[HSE06] tetragonal ZrO₂ (space group #137): theoretical Eg = 5.8 eV [expt.: band gap = 5.8 eV (tetragonal)]
[RPBE] rhombohedral Zr₂Ta₃ (space group #166), (0001) facet, thickness t = 9.8 Å: density of states within about 0.2 eV of the Fermi energy = 1.457 states/eV per atom
[MS2] monoclinic ordered CsPbBr₀.₂₅Cl₂.₇₅ (space group #6): harmonic average of the effective mass of holes over crystal directions = 2.333 mₑ
[HSE06@PBE] θ-Al₂O₃, N_O center (site 2 of 3), doped with 8.33% nitrogen: theoretical gap between the highest occupied and lowest unoccupied levels = 3.450 eV, net spin magnetization integrated over the cell = 1 Bohr magnetons, largest on-site spin moment = 0.279 Bohr magnetons
[mBJ] ScNbO4 (space group I-4m2) (remark: doubtful): harmonic average of the effective mass of holes over crystal directions = 2.760 mₑ
[LDA] rhombohedral ordered In₀.₅Ga₀.₅AlO₃ (space group #146), Ga_In⁰ center, 40-atom supercell, referenced to the pure elements (remark: doubtful: it includes the strain energy of another functional's geometry): E_f = -0.7 eV
[r²SCAN] orthorhombic ordered Hf₀.₅Zr₀.₅TiN (space group #65): lattice constant a = 7.009 Å, lattice parameter b = 7.588 Å, c-axis length = 6.317 Å
[PBE] Cs2ClBr (space group R-3m), Se substituting for Br, 1 in 7 (remark: doubtful): largest on-site spin moment = 0.802 Bohr magnetons
[PBEsol] orthorhombic ordered Nb₀.₅Ta₀.₅Si (space group #25), Ga_Si center (next to 2 Nb, 6 Si and 4 Ta), doped with 25% gallium: density of states within about 0.4 eV of the Fermi energy = 0.420 states/eV per atom
[PBE] Si3C2Ge (space group I-4m2), (100) surface, 6.5 Å film: density of states within about 0.2 eV of the Fermi energy = 0.191 states/eV per atom
[PBE] Pb4S2SeTe (space group P-1), neutral Se vacancy, 32-atom cell, from the pure elements (remark: doubtful: it includes the strain energy of another functional's geometry): E_f = 2.0 eV
[PET-MAD-S 1.6 (machine-learned potential)] hexagonal ZrN (space group #194), B_N center, 1-in-18 doping, with +0.8% equibiaxial strain parallel to (0001): substitutional energy = 3.0 eV
[PBEsol] trigonal InGaNSb (space group #156), (112̄0) facet, thickness t = 3.9 Å: VBM depth below vacuum = 5.0 eV
[PBEsol] tetragonal ordered Hf₀.₅Zr₀.₅N (space group #123), W_Zr center, 1-in-8 doping, with -0.8% equibiaxial strain parallel to (001) (remark: doubtful): density of states within about 0.4 eV of the Fermi energy = 0.306 states/eV per atom
[PBEsol] rhombohedral YScGa₂O₆ (space group #146): density ρ = 5.476 g/cm³, mean nearest-neighbor separation = 2.009 Å, lattice constant a = 5.263 Å, c-axis length = 14.01 Å, average distance from Y to its 6 nearest neighbors = 2.277 Å, average distance from Sc to its 6 nearest neighbors = 2.096 Å
[LDA] rhombohedral ordered PbS₀.₆Se₀.₄ (space group #166), (112̄0) facet, thickness t = 8.5 Å: theoretical min. direct gap = 1.139 eV
[vdW-DF-cx] Mg3ZnO4 (space group Pm-3m): highest Gamma-point phonon wavenumber of the calculated cell = 507.9 cm^-1, formation energy referenced to the Fm3̄m phases of MgO and ZnO = -9.011 meV/atom
[HSE06] Bi₂Te₂Se, Bi_Te⁰ center in a sheet, in-plane strain εxx = εyy = -1%, 35 atoms per cell (remark: doubtful): E_vac − E_CBM = 5.4 eV
[PBEsol] marcasite-type RuTe₂ (space group #58): mean atomic volume = 22 Å3/atom [expt.: volume = 22.66 Å³/atom (diffraction)]
[PBEsol] ordered Cd₀.₅Zn₀.₅S, (11-20) film, ca. 8 Å thick, in the ordered crystal's own setting, outermost S sites occupied by Te: VBM depth below vacuum = 5.8 eV
[rigid-ion Morse (force field)] monoclinic Ti₂GeO₆ (space group #5) (remark: doubtful): polycrystalline shear wave velocity = 2.655 km/s, Debye temperature ΘD from the average sound velocity = 338.9 K
[PBEsol] CdHgZn2Se2S2 (space group Pm), In substituting for Hg, 1 in 4: substitutional energy = -0.1 eV
[r²SCAN] NbReSi (space group P-62m): lattice constant a = 6.831 Å, c-axis length = 3.310 Å [expt.: a = 6.719, c = 3.485 Å (hexagonal ZrNiAl-type, 300 K, powder XRD)]
[PBEsol] NbMo2 (space group P-3m1), (10-10) surface, 5.3 Å film (remark: doubtful: the cells may differ in a second way, such as a distortion that only some of them made, so their differences needn't come from the stated change): surface formation energy = 2.7 J m⁻²
[PBEsol] HfTi5N6 (space group C2/m), neutral Ti vacancy (site 2 of 3), 24-atom cell: density of states within about 0.4 eV of the Fermi energy = 0.343 states/eV per atom
[rev-vdW-DF2] rhombohedral SnZnSe₂ (space group #160), sheet, 2 monolayers (remark: doubtful): VBM depth below vacuum = 6.3 eV
[PBE0@PBE] rhombohedral PbCdTe₂ (space group #160), sheet, 1-layer slab (remark: doubtful): E_vac − E_CBM = 4.0 eV
[WC] monoclinic ordered Hf₀.₅Ti₀.₅O₂ (space group #12), (100) facet, thickness t = 5.1 Å: E_vac − E_CBM = 3.1 eV
[LDA] tetragonal RuRhAl₂ (space group #123), (110) facet, thickness t = 6.3 Å (remark: doubtful: it includes the strain energy of another functional's geometry): surface formation energy = 2.6 J m⁻²
[PBEsol] orthorhombic PtPdGe₂ (space group #31), (010) facet, thickness t = 17.4 Å: work function = 4.7 eV
[LDA] orthorhombic ordered Ga₀.₇₅Al₀.₂₅N (space group #35), v_Al⁰ center, biaxially strained by +1% in the (110) plane, supercell of 32 atoms, pure-element chemical potentials: E_f = 9.8 eV
[HSE06@PBE] zinc-blende CdS (space group #216), (110) facet, thickness t = 6.2 Å: theoretical min. direct gap = 2.683 eV [expt.: bulk CdS (sphalerite, F-43m): band gap = 2.42 eV (298 K)]